Computed values

Calculations on Mo6Cs2Te3S3 (space group No. 189) with r2SCAN+rVV10 yield a volume of 26.2 Å³/atom.

With r2SCAN+rVV10, we obtain for CdNH2I (space group No. 25) a volume of 18.2 Å³/atom.

Calculations on RuNiNaO4 (space group No. 2) with r2SCAN+U yield a volume of 12.2 Å³/atom.

Calculations on Au6MgSb (space group No. 123) with r²SCAN yield a volume of 18.4 Å³/atom.

Calculations on BaSrMnWO6 (space group F-43m) with r2SCAN+U yield a volume of 13.5 Å³/atom.

Calculations on Mo3KAs3 (space group No. 176) with r2SCAN+rVV10 yield a volume of 22.8 Å³/atom.

In the lab, MnRbBr3 (P63/mmc) shows a volume of 31.55 Å³/atom (diffraction). Calculations on MnRbBr3 (space group No. 221) with r2SCAN+U+rVV10 yield a volume of 30.3 Å³/atom.

Calculations on GaBe2Ni3 (space group No. 123) with r²SCAN yield a volume of 9.8 Å³/atom.